DFT results

MnFeSb2O6 in Cm
functional: DFT-PBE
magnetic moment per atom: 0.84 μB per atom

FeNi3 in Pmmn, no. 59, +2% biaxial strain in the (001) plane
functional: WC
magnetic moment per atom: 1.19 μB per atom
expt.: unstrained FeNi3 (Pm-3m): saturation moment per atom 1.183 μB (magnetic induction)

V2TaNbO8 in Pmmm, no. 47
functional: DFT-PBE
magnetic moment per atom: 0.29 μB per atom

ordered FeSe0.5Te0.5 in P4mm, no. 99
functional: rev-vdW-DF2
magnetic moment per atom: 0.87 μB per atom